Computed values

formula	symmetry	case	functional	remark	result	measured
wurtzite HgTe	P6_3mc	lattice fixed to that of CdTe	PET-OMat-S+D3(BJ) (machine-learned potential)	-	elastic tensor component C44 10.48 GPa; ν_VRH 0.370; longitudinal acoustic velocity (polycrystalline average) 2.772 km/s; transverse acoustic velocity v_T in polycrystalline form 1.258 km/s; θ_D^el 129.4 K	unstrained HgTe (F-43m): Poisson's ratio = 0.344 (isotropic average of measured elastic constants), longitudinal speed of sound = 2.76 km/s (298 K), Debye temperature = 141.5 K
LaPt4AuGa2	R-3m	-	PET-OMat-S (machine-learned potential)	-	elastic tensor component C44 31.90 GPa; ν_VRH 0.387; longitudinal acoustic velocity (polycrystalline average) 3.393 km/s; transverse acoustic velocity v_T in polycrystalline form 1.457 km/s; θ_D^el 183.9 K	-
SrSnF6	R-3	-	PET-MAD-S 1.6 (machine-learned potential)	doubtful: it relaxed to a cell whose proportions differ from the given one's by over 8%	elastic tensor component C44 15.19 GPa; ν_VRH 0.064; longitudinal acoustic velocity (polycrystalline average) 2.120 km/s; transverse acoustic velocity v_T in polycrystalline form 1.447 km/s; θ_D^el 178.6 K	-
LaCrH6	R-3m	-	MACE-MPA-0 (machine-learned potential)	not the ground state	elastic tensor component C44 15.95 GPa; ν_VRH 0.289; longitudinal acoustic velocity (polycrystalline average) 4.551 km/s; transverse acoustic velocity v_T in polycrystalline form 2.478 km/s; θ_D^el 391.1 K	-
MgAs2O6	P-42_1m	-	SevenNet-0 (machine-learned potential)	-	elastic tensor component C44 75.98 GPa; ν_VRH 0.269	-
MgCd4S3Te2	R3m	-	PET-OMat-S (machine-learned potential)	-	elastic tensor component C44 11.85 GPa; ν_VRH 0.348; longitudinal acoustic velocity (polycrystalline average) 3.679 km/s; transverse acoustic velocity v_T in polycrystalline form 1.776 km/s; θ_D^el 192.2 K	-
CaLa2ZrO6	R3	-	MACE-MPA-0+D3(BJ) (machine-learned potential)	-	elastic tensor component C44 50.61 GPa; ν_VRH 0.294; longitudinal acoustic velocity (polycrystalline average) 5.705 km/s; transverse acoustic velocity v_T in polycrystalline form 3.079 km/s; θ_D^el 413.5 K	-
Mn4Fe2GeSi	P-4m2	-	MACE-MPA-0 (machine-learned potential)	-	elastic tensor component C44 132.2 GPa; ν_VRH 0.260; longitudinal acoustic velocity (polycrystalline average) 5.724 km/s; transverse acoustic velocity v_T in polycrystalline form 3.262 km/s; θ_D^el 480.4 K	-